Computed values

DFT (PBEsol) gives Pt2HfCa (P4/mmm, #123) a heat of formation of -0.98 eV/atom. HSEsol gives Sn5GeSi4C2 (Cm) a cell volume per atom of 21.1 Å^3/atom. hybrid DFT (HSE06) predicts that β-tellurium trioxide has a computed Eg of 2.91 eV. Experiment gives it a band gap of 3.25 eV (VF3-type rhombohedral (phase I, beta-TeO3), powder). r2SCAN+D3(BJ) predicts that zirconium diselenide (R-3m, #166) has a cell volume per atom of 26.2 Å^3/atom. PET-MAD-S 1.6 (machine-learned potential) gives yttrium sesquiselenide (C2/c, #15) a cell volume per atom of 28.8 Å^3/atom. PET-OMAD-S (machine-learned potential) gives CdHgSeTe (I212121, #24) a heat of formation of -0.30 eV/atom. WC predicts that Ga3AlN3As (P3m1) has a density of electronic states g(E) within roughly 0.2 eV on either side of the Fermi level of 0.108 states/eV per atom. r2SCAN+D3(BJ)-ATM gives GaLaOS2 (Pbcm, #57) a heat of formation of -2.23 eV/atom. PBEsol on HSE06 bands with spin–orbit coupling predicts that SnSi3 (P-4m2, #115) (uniaxial strain ∥ [100]: +1.5%) (remark: doubtful) has an isotropic average of the electron mobility at room temperature of 1291 cm²/(V s), a μe along the stress axis at room temperature of 1032 cm²/(V s), an average μe perpendicular to the stress direction at room temperature of 1421 cm²/(V s), a hole mobility at room temperature averaged over x, y and z of 2359 cm²/(V s), a hole mobility along the stress direction at room temperature of 483.8 cm²/(V s) and an average hole mobility perpendicular to the stress at room temperature of 3296 cm²/(V s). hybrid DFT (HSE06) gives AgScSr2O4 (P4/mmm, #123) a crystallographic density Dx of 4.802 g cm⁻³, a nearest-neighbor distance averaged over all atoms of 2.171 angstrom, an a of 4.020 angstrom, a c-axis lattice parameter of 8.389 angstrom and an average nearest-neighbor distance at the 8-coordinate Sr site of 2.764 angstrom. B1WC gives TiHfZnMgN4 (P2/m, #10) a computed direct gap Eg,dir of 1.950 eV. PBEsol+DMFT gives MoSbBi (I4/mmm, #139) (under biaxial strain of +0.5% in the (001) plane) a largest long-lived d-shell local moment in the paramagnetic state of 0.129 Bohr magnetons, a largest instantaneous d-shell magnetic moment of 1.762 Bohr magnetons and a m*/m_band of 1.077. DFT-LDA predicts that Ti2S (P63/mmc, #194) (in the Hf2S lattice) has a density of electronic states g(E) within roughly 0.2 eV on either side of the Fermi level of 0.948 states/eV per atom. r2SCAN+D3(BJ) predicts that Al3GaInSb5 (R3m, #160) has an average electron effective mass of 0.07 mₑ. DFT (r2SCAN) predicts that RbGeO6I (P312, #149) (remark: without LO-TO splitting) has a highest optical phonon frequency at Γ of 714 cm^-1. mBEEF gives Al3InP2Sb2 (P-4m2, #115) a cell volume per atom of 26.0 Å^3/atom. DFT (PBEsol) gives Ga2S2Te (I41md, #109) (uniaxial strain ∥ [100]: -3%) a total energy per atom referenced to zero strain of 3.907 meV per atom and a tension-positive uniaxial stress of -1.665 GPa. hybrid DFT (HSE06) predicts that Sb3GaP4 (P3m1) (on the lattice of In3GaP4) has a density of electronic states g(E) within roughly 0.2 eV on either side of the Fermi level of 0.278 states/eV per atom. r2SCAN+D3(BJ) gives C2H3AgClN (P21/m) a heat of formation of -0.10 eV/atom. AM05 predicts that Bi2O2Se (I4/mmm) has a computed Eg of 0.47 eV. PET-OMAD-S (machine-learned potential) predicts that Al4SiC4 (P63mc, #186) (ε_biax = +1.5% in the (0001) plane, all other strains zero) (remark: without LO-TO splitting) has a highest optical phonon frequency at Γ of 857 cm^-1. PET-OMAD-S+D3(BJ) (machine-learned potential) predicts that Be2SSe (I-42d, #122) has a cell volume per atom of 15.0 Å^3/atom. PET-MAD-S 1.6 (machine-learned potential) predicts that Zn2MgSe3 (P63mc, #186) has a compression modulus of 55 GPa. GAM gives barium disulfide (Immm, #71) (under biaxial strain of +3.6% in the (010) plane) a lowest zone-center optical phonon frequency (negative if imaginary) of 89.02 cm^-1.